Computed values

AlBa2NdO5 (P21); r2SCAN; bulk modulus K: 67 GPa
InNi2Tb2 (Cmmm); r2SCAN (remark: 4f levels left out); calculated energy gap: 0.00 eV
Fe13Ga3 (Amm2); r2SCAN; ⟨ε_2^inter⟩ (λ = 800–2500 nm): 40.5; mean absorption cross section per unit volume of a small sphere in water at wavelengths from 700 to 1350 nm: 5.2 μm² per μm³; mean absorption cross section per unit volume of a small sphere in water at wavelengths from 400 to 700 nm: 16.7 μm² per μm³
Sr2Sn (Pnma); r2SCAN; ΔH_f: -0.75 eV atom⁻¹
Ag2LiSr (P63/mmc); r2SCAN; root-mean-square band velocity at E_F: 7.77 10⁵ m/s; intraband plasma frequency for a-axis polarisation: 4.80 eV; ω_p,b: 4.80 eV; ħω_p,c: 4.83 eV
Lu2O5Sn (Cmcm); r2SCAN+rVV10; bulk modulus K: 160 GPa
AlKTe2 (I4/mcm); r2SCAN+rVV10; lattice contribution to the thermal conductivity along a at room temperature (Boltzmann transport, r2SCAN functional): 1.21 W/mK; r2SCAN lattice thermal conductivity κ_L in the b direction at room temperature from the phonon Boltzmann equation: 1.21 W/mK; lattice thermal conductivity κ_L in the c direction at room temperature from the phonon BTE with the r2SCAN functional: 4.77 W/mK; Λ_50 at room temperature (phonon BTE, r2SCAN): 13.7 nm; isotope-pure κ_ph at room temperature, averaged over directions (BTE, r2SCAN): 2.44 W/mK; four-phonon contribution to the total scattering rate of heat-carrying phonons at room temperature (BTE, r2SCAN): 18.9 %
Mg2Ni2Sn (P-3m1); r2SCAN+rVV10; shear modulus G: 47 GPa; Young modulus: 120 GPa
Ba5Nb2O11 (C2/c); HSE06; ΔH_f: -2.79 eV atom⁻¹
Ho2Mg (Cmcm); r2SCAN+rVV10; volume: 27.8 Å³ per atom
O4PbZr (I41/a); AMSET without the carriers' screening of phonons (r2SCAN's bands fitted to HSE06's, with spin-orbit coupling); fraction of electron scattering due to polar phonons in the pure crystal at 900 K: 99 %; best-to-worst-axis S²σ ratio at 900 K from AMSET, at the electron concentration that maximizes the best-axis S²σ: 2.4; AMSET-calculated best-axis power factor (PF) at 900 K, maximized over electron concentration: 2.9 μW/(cm K²); electrical conductivity at an electron concentration of 10¹⁹ cm⁻³ and 900 K (AMSET): 10 S/cm; electron drift mobility μ computed using AMSET at a carrier density of 10¹⁹ cm⁻³ and 900 K: 6 cm²/Vs
ZrTiO4 (P21212); r2SCAN; bulk modulus K: 208 GPa [experiment: ZrTiO4 (columbite-type (alpha-PbO2), disordered cations, Pbcn): bulk modulus 144 GPa (ceramic, 300 K, high-pressure x-ray diffraction)]
La2O4 (C2/m); HSE06; volume: 15.4 Å³ per atom
Al2CuS4 (Fd-3m); r2SCAN+rVV10; ρ: 3.40 g/cm3; energy relative to competing phases: 38 meV/atom; E_coh: 4.39 eV atom⁻¹; electronic density of states at the Fermi level N(E_F): 0.55 per eV per atom
NbPt2 (Immm); r2SCAN; ρ: 16.90 g/cm3; energy relative to competing phases: -46 meV/atom; E_coh: 6.70 eV atom⁻¹; electronic density of states at the Fermi level N(E_F): 0.53 per eV per atom
Al2Mo3O12 (Pbcn); HSE06; ε_∞: 2.89; lowest zone-center optical phonon frequency: 39 cm-1; maximum zone-center phonon frequency with LO-TO splitting: 1068 cm-1
Fe13Si2 (1 -1 0) (P-1); r2SCAN; electron work function: 4.10 eV
AgGa2Sc3 (10-18) (P-3m1); r2SCAN; surface energy: 1.40 J/m²
C3Hf2Ti2 (R-3m); r2SCAN; volume: 13.0 Å³ per atom
AlAs3Ca3 (Pnma); DD-r2SCANH with spin-orbit coupling; calculated energy gap: 1.54 eV
LaMgAl3 (I-4m2); r2SCAN with the coupling to phonons; r2SCAN electronic specific heat coefficient γ, including any spin-orbit correction: 7.83 mJ/(mol K²)
AlTi2O5 (Cmcm), (100) surface; r2SCAN; electron work function: 3.24 eV
BaBiLaO6Sr (P-1); HSE06; calculated minimum direct energy gap: 3.87 eV
HgPbRh3S2 (R-3m), gap: HSE06; Meep, on r2SCAN; mask-induced best-focus difference between two pitches: 7.3 nm; contrast for dense lines and spaces on the mask: 96.7 %